Mg<sub>3</sub>ZnSO<sub>3</sub> (space group Amm2, No. 38) was studied in PBEsol (remark: doubtful: the cell and its end members may not have kept one structure), where its formation energy referenced to the Cmmm phases of Mg<sub>3</sub>ZnO<sub>4</sub> and Mg<sub>3</sub>ZnS<sub>4</sub> equals 190.8 meV atom⁻¹.
Within r²SCAN, a neutral Hf vacancy in HfMoN<sub>2</sub> (space group P3m1, No. 156) (36-atom supercell, referenced to the pure elements) is found to have a ΔE<sub>f</sub> of 0.08 eV.
Within r²SCAN, a (11-20)-oriented surface of anti-CdCl2-type dicesium oxide (space group R-3m, No. 166) (t<sub>film</sub> = 6.2 Å) is found to have a conduction band minimum below the vacuum level of 1.19 eV. As measured, Cs2O (R-3m) has an electron affinity of 0.6 eV (approximate).
Within r²SCAN, a (100)-oriented surface of Ga<sub>2</sub>AlP<sub>2</sub>As (space group I-4m2, No. 119) (t<sub>film</sub> = 3.9 Å) (remark: doubtful: it includes the strain energy of another functional's geometry) is found to have a surface energy per unit area of 0.70 J m-2.
2H-aluminum monophosphide was studied in PBE, where its calculated band gap E<sub>g</sub> equals 1.96 eV. When AlP (F-43m) is measured, the band gap is 2.45 eV (300 K).
Within HSE06, a (100)-oriented surface of GaAl<sub>4</sub>P<sub>5</sub> (space group I-4m2, No. 119) (t<sub>film</sub> = 5.8 Å) is found to have a calculated band gap E<sub>g</sub> of 1.09 eV.
The (010) surface of HfTiNbN3 (space group Imm2) (4.4 Å film) was studied in PBEsol, where its WF equals 2.89 eV.
A neutral Sn vacancy in a sheet of SnPtSe<sub>4</sub> (36-atom simulation cell, biaxially strained in-plane by -2%, relative to the pure elements) was studied in LDA (remark: doubtful: it includes the strain energy of another functional's geometry), where its ΔE<sub>f</sub> equals 4.35 eV.
ferroelectric orthorhombic zirconium(IV) oxide was studied in PBE, where its V/N equals 11.6 Å3/atom. Experimentally, ZrO2 (Pca21) has a volume of 11.28 Å³/atom (diffraction).
Cs<sub>4</sub>BrCl<sub>3</sub> (space group Im-3m, No. 229) was studied in PBEsol, where its ρ equals 4.261 g/cm^3, its mean distance to the closest neighbouring atom equals 3.568 Å, its unit-cell parameter a equals 8.240 Å, its average bond length from Br to its 8 closest atoms equals 3.568 Å and its average bond length from Cl to its 8 closest atoms equals 3.568 Å.
Within rev-vdW-DF2, a neutral interstitial H atom in W<sub>4</sub>SeTe<sub>7</sub> (space group Pm, No. 6) (24-atom supercell, referenced to the pure elements) (remark: doubtful) is found to have a ΔE<sub>f</sub> of 0.60 eV.
The (110) surface of Fe4Co (space group I4/m) (13.5 Å film) was studied in PET-OMat-S (machine-learned potential), where its surface energy per unit area equals 2.58 J m-2.
Within LDA, NaLiTaNbO6 (space group R3) is found to have an orientationally averaged effective hole mass (harmonic average) of 2.333 m_0, a G<sub>Hill</sub> of 78.78 GPa, a Young's modulus E in the Hill approximation of 197.8 GPa, a stiffness matrix element C11 of 240.3 GPa, a stiffness matrix element C12 of 64.55 GPa and a stiffness matrix element C13 of 89.82 GPa.
A (0001)-oriented surface of yttrium sesquioxide (space group R-3c, No. 167) (t<sub>film</sub> = 5.0 Å) was studied in LDA, where its surface energy per unit area equals 1.66 J m-2. When Y2O3 (cubic, Ia-3) is measured, the mean surface energy is 1.66 J/m² (surface enthalpy).
Within PBE, a substitutional Te impurity at the Cl site (site 2 of 2) in CsRbO<sub>6</sub>Cl<sub>2</sub> (space group R3m, No. 160) (1 out of 6) is found to have a total spin magnetic moment of the cell of 1 μ_B and a maximum local spin moment of 0.200 μ_B.
Within PET-MAD-S 1.6 (machine-learned potential), a substitutional Mg impurity at the Si site (next to 1 Ge and 3 Si) in Ge<sub>2</sub>Si<sub>3</sub> (space group Cm, No. 8) (1 out of 18) is found to have a substitutional energy of 1.82 eV.